Pr2Si2O7 [P21/c] | DFT-r2SCAN | ΔHf: -3.42 eV per atom
Fe7Ni8Ga [I4/mmm] | DFT-r2SCAN | maximum local moment m_max: 2.97 μB | saturation magnetisation μ_0M_s: 1.62 T | magnitude of the spin polarisation of the Fermi-level density of states: 49 % | energetic preference for ferromagnetism over the lowest-lying alternative ordering: 76 meV per magnetic atom
GdBiFe2O6 [Pm, monoclinic] | DFT-r2SCAN | volume: 12.2 Å³/atom
HgTe3 (310) surface [Im-3m, cubic] | r2SCAN+rVV10 | surface formation energy: 0.39 J m⁻²
LiAl(TeO3)2 [R3, rhombohedral] | HSE06+D3 | net spin moment: 0.00 μB/atom
4H-Si | r2SCAN, at 300 K with vibrations | V(300 K) from r2SCAN with phonon contributions: 20.27 Å³/atom [observed: Si (Fd-3m): volume = 20.02 Å³/atom (diffraction)]
Nb2InN [P63/mmc, hexagonal], spin-orbit: if heavy | DFT-r2SCAN | r2SCAN logarithmically averaged phonon energy ħω_log, with the spin-orbit coupling correction if any: 18.8 meV | clean-limit λL (r2SCAN, SOC-corrected where applicable): 55 nm | coherence length ξ of the defect-free superconductor from r2SCAN, with any correction for spin-orbit interaction: 36 nm | relative spread of the superconducting gap over the Fermi surface (r2SCAN, with any SOC correction): 40 % | λ⟨ω²⟩ (r2SCAN, with any SOC correction): 748 meV² | depairing current density Jd of the defect-free crystal: 94 MA/cm²
BaHgGeTe4 [Ama2, orthorhombic] | DFT-r2SCAN | crystallographic density Dx: 5.80 g/cm^3 | energy relative to competing phases: 7 meV/atom | atomisation energy per atom: 2.92 eV per atom
Tl2ReO3F3 [P3m1, trigonal] | r2SCAN+rVV10 | crystallographic density Dx: 8.21 g/cm^3 | energy relative to competing phases: -72 meV/atom | atomisation energy per atom: 4.65 eV per atom
In5AsP4 [Cmc21], (010) surface | r2SCAN+rVV10 | surface formation energy: 0.72 J m⁻²
YCdSnSbO7 [Imma] | DFT-r2SCAN | shear modulus of elasticity: 94 GPa | Young's modulus: 240 GPa
DyMg7 [I4/mmm, tetragonal] | DFT-r2SCAN | volume: 23.9 Å³/atom
ScOF [P21/m] | DFT-HSE06 | computed band gap: 6.40 eV
LuAu3O6 [C2/m, monoclinic] | DFT-r2SCAN | incompressibility: 108 GPa
MgSi11C11 [P3m1] | DFT-PBEsol | volume: 10.5 Å³/atom
Sr2Zr7O16 [R-3, rhombohedral] | DFT-HSE06 | computed minimum direct energy gap: 5.83 eV | computed Eg^SOC: 5.67 eV
CuBe2BSe4 [I-42m, tetragonal] | DFT-r2SCAN | crystallographic density Dx: 4.98 g/cm^3 | energy relative to competing phases: 26 meV/atom | atomisation energy per atom: 4.03 eV per atom
BeGeP2 [Pna21, orthorhombic] | DFT-HSE06 | computed band gap: 1.46 eV
Zn2GeSiN4 [P21, monoclinic] | G0W0 with the Wannier-Mott model (from r2SCAN) (remark: with the binding by the Wannier-Mott model) | computed G0W0+BSE optical gap: 4.35 eV | G0W0-BSE energy of the first direct exciton: 4.35 eV
Ti2V8O15 (001) surface [C2/c, monoclinic] | DFT-r2SCAN | surface formation energy: 1.87 J m⁻²
Y2Mo4O15 [P21/c] | DFT-r2SCAN | crystallographic density Dx: 3.98 g/cm^3 | energy relative to competing phases: -3 meV/atom | atomisation energy per atom: 6.10 eV per atom
MgSn3Ge4Te8 [R3m, rhombohedral] | r2SCAN+rVV10 | min. optical phonon freq.: 33 cm⁻¹ | highest zone-centre phonon wavenumber with the longitudinal-optical (LO) correction: 181 cm⁻¹
Ag2Cr3Hf4Si3O24 [R32, rhombohedral] | DFT-r2SCAN | volume: 15.3 Å³/atom
SrAg2Si2 [I4/mmm, tetragonal] | DFT-r2SCAN | incompressibility: 78 GPa